Within DFT-HSE06, K$_{2}$LaBiSe$_{4}$ (space group P2/m) is found to have an E$_{form}$ of -1.44 eV atom⁻¹.
Within DFT-HSE06, the (11-20) La$_{2}$GaAl$_{2}$Ge surface (space group P-6m2) (6.5 Å film) is found to have a work function Φ of 3.75 eV.
Within DFT-r2SCAN, Hf substituting for Nb (site 2 of 2) in TaNb5Ir2 (space group P-4m2) (1 in 20) is found to have an average DOS within approximately ±0.4 eV of the Fermi level of 0.628 states/eV per atom.
A neutral Mg antisite on the Sb site (5-fold site) in MgLa$_{2}$Ni$_{4}$Sb$_{3}$ (space group P-4m2) (30-atom cell) was studied in DFT-r2SCAN, where its average DOS within approximately ±0.4 eV of the Fermi level equals 0.588 states/eV per atom.
Within v2-sregTM, the (101) Mg$_{2}$Y$_{3}$Sc surface (space group P4/mmm) (7.0 Å film) is found to have an average DOS within approximately ±0.2 eV of the Fermi level of 1.582 states/eV per atom.
Within PET-OMat-S (machine-learned potential), Fe$_{3}$Co$_{4}$PdB$_{8}$ (space group P1) is found to have an arithmetic mean of the Voigt and Reuss shear moduli of 123.9 GPa, a Hill-averaged Young's modulus of 322.5 GPa, a maximum phonon frequency at Γ (simulation cell) of 734.5 cm-1, an enthalpy of mixing ΔH$_{mix}$ from the P21/c end members CoPdB$_{2}$ and FeCoB$_{2}$ of 12.86 meV per atom, a Poisson's ratio (Voigt–Reuss–Hill average) of 0.301 and a longitudinal wave velocity of the polycrystalline aggregate of 7.578 km s⁻¹.
Within HISS, Ga at the Al position in AgZn$_{2}$AlSe$_{4}$ (space group I-42m) (1 in 5) is found to have a theoretical widest gap in the density of states around E$_{F}$ of 2.550 eV and a theoretical energy gap between occupied and unoccupied states of 2.550 eV.
Measurements on undoped LaSF (P4/nmm) find a band gap of 2.71 eV (powder, diffuse reflectance). Se at the S position in LaSF (space group Pnma) (25% Se) was studied in DD-r2SCANH, where its theoretical widest gap in the density of states around E$_{F}$ equals 4.540 eV and its theoretical energy gap between occupied and unoccupied states equals 4.540 eV.
Within PET-OMat-S (machine-learned potential), the (001) TiVGe surface (space group I4/mmm) (13.8 Å film) is found to have a surface energy σ of 1.51 J/m².
When Li3TbBi2 (P-3m1) is measured, the volume is 22.48 Å³/atom (200 K, diffraction). Within DFT-r2SCAN, Li$_{3}$TbBi$_{2}$ (space group P-3m1) is found to have a volume per atom of 22.9 Å³ per atom.
A P atom occupying a S lattice site (site 4 of 4) in VWTa$_{2}$S$_{8}$ (space group P$\bar{6}$m2) (on 1 of 24 sublattice sites) was studied in r2SCAN-L (remark: doubtful), where its spin polarisation in the vicinity of the Fermi level equals -12.81 % and its total magnetization of the cell equals 5.653 μB.
A neutral As vacancy in Mg$_{2}$Pd$_{3}$As$_{2}$ (space group C2/m) (28-atom cell) was studied in MVS, where its average DOS within approximately ±0.4 eV of the Fermi level equals 0.365 states/eV per atom.
Within vdW-DF2, Ir at the Ta position (13-fold site) in Ta$_{2}$Se (space group P4/nmm) (1 in 16) is found to have an average DOS within approximately ±0.4 eV of the Fermi level of 0.590 states/eV per atom.
Within rev-vdW-DF2, Sb at the Te position in Mo$_{3}$S$_{3}$Se$_{2}$Te (space group P3m1) (1 in 4) (remark: doubtful: it includes the strain energy of another functional's geometry) is found to have a ΔE$_{sub}$ of 0.81 eV.
ZrNb$_{2}$C$_{3}$ (space group Immm) was studied in SCAN+rVV10, where its average DOS within approximately ±0.4 eV of the Fermi level equals 0.302 states/eV per atom.
A neutral N vacancy (3-fold site) in NaHCN$_{2}$ (space group Pbcm) (40-atom cell) was studied in HISS, where its theoretical widest gap in the density of states around E$_{F}$ equals 3.404 eV, its theoretical energy gap between occupied and unoccupied states equals 3.404 eV, its total magnetization of the cell equals 1 μB and its largest atomic spin magnetic moment equals 0.206 μB.
Within optPBE-vdW, Sc$_{4}$IrCo$_{2}$ (space group R-3m) is found to have an average DOS within approximately ±0.2 eV of the Fermi level of 0.631 states/eV per atom.
SnGePbSi5 (space group Cm) was studied in PET-OMAD-S (machine-learned potential) (remark: doubtful: the cell and its end members may not have kept one structure), where its enthalpy of mixing ΔH$_{mix}$ from the P-42m end members SnGeSi$_{6}$ and SnGePb$_{6}$ equals 95.79 meV per atom.
Within DFT-HSE06, a neutral Ru vacancy in TaRuCo$_{2}$ (space group I4/mmm) (32-atom cell) is found to have an average DOS within approximately ±0.4 eV of the Fermi level of 0.647 states/eV per atom.
Within DFT-r2SCAN, Te at the S position (5-fold site) in CsLiMgS$_{2}$ (space group C2/m) (1 in 12) is found to have a cell length a of 13.62 Å, a length of lattice vector b of 4.168 Å, a c-axis length of 10.53 Å, an average distance from the impurity site to the 5 nearest atoms of 2.704 Å and a change in cell volume per atom of 3.321 %.
A neutral Ba vacancy in BaTiV$_{2}$O$_{8}$ (space group C2/m) (48-atom cell) was studied in DSH, where its theoretical widest gap in the density of states around E$_{F}$ equals 3.111 eV, its theoretical energy gap between occupied and unoccupied states equals 1.141 eV, its total magnetization of the cell equals 2 μB and its largest atomic spin magnetic moment equals 0.407 μB.
Within HSE12s, VPd6Cu5 (space group Cmmm) is found to have an average DOS within approximately ±0.4 eV of the Fermi level of 0.377 states/eV per atom.
Within DFT-HSE06, PbBiSbO$_{6}$ (space group P312) is found to have a longitudinal wave velocity of the polycrystalline aggregate of 4.474 km s⁻¹, a v$_{t}$ (polycrystal) of 2.347 km s⁻¹ and a Debye temperature Θ$_{D}$ from the average sound velocity of 313.9 K.
A neutral Sc vacancy (next to 3 P and 3 S) in Sc$_{6}$P$_{2}$S$_{3}$O (space group P-1) (36-atom cell, from the pure elements) was studied in vdW-DF3-opt2 (remark: doubtful: it includes the strain energy of another functional's geometry), where its defect formation enthalpy ΔH$_{f}$ equals 2.94 eV.
Si at the P position (site 3 of 3) in SrPt$_{4}$P$_{6}$ (space group C2/c) (1 in 24) was studied in DFT-HSE06 (remark: doubtful: it includes the strain energy of another functional's geometry), where its ΔE$_{sub}$ equals 1.17 eV.
A neutral interstitial B atom in Ti$_{3}$FePd$_{12}$ (space group P-6m2) (48-atom cell) was studied in optPBE-vdW (remark: doubtful), where its total magnetization of the cell equals 12.85 μB.
Ga$_{2}$AlAs$_{3}$ (space group C2) was studied in DFT-r2SCAN (remark: doubtful), where its CBM effective mass equals 0.09 m_0.
Within DFT-r2SCAN, ordered Sc$_{0.625}$Al$_{0.375}$N (space group P4mm) is found to have an E$_{form}$ of -1.80 eV atom⁻¹.
In experiments on NaCrSe2 (R-3m), the volume is 20.50 Å³/atom (300 K, diffraction). Within SevenNet-0 (machine-learned potential), NaCrSe$_{2}$ (space group R3m) is found to have a volume per atom of 21.2 Å³ per atom.
The neutral Cu self-interstitial in Rb$_{2}$CuBr$_{3}$ (space group Pnma) (48-atom cell, from the pure elements) was studied in DFT-HSE06 (remark: doubtful: it includes the strain energy of another functional's geometry), where its defect formation enthalpy ΔH$_{f}$ equals 2.92 eV.
In the lab, undoped SiO2 (phase not stated) shows a band gap of 9.0 eV (300 K). Within r2SCANh, Fe at the Si position in SiO$_{2}$ (space group I-42d) (6.25% Fe) is found to have a theoretical widest gap in the density of states around E$_{F}$ of 2.386 eV, a theoretical energy gap between occupied and unoccupied states of 1.988 eV, a total magnetization of the cell of 4 μB and a largest atomic spin magnetic moment of 3.195 μB.
Within HISS, the (001) NaCuZrTe$_{3}$ surface (space group Pnma) (10.8 Å film) is found to have a theoretical minimum direct energy gap of 1.167 eV.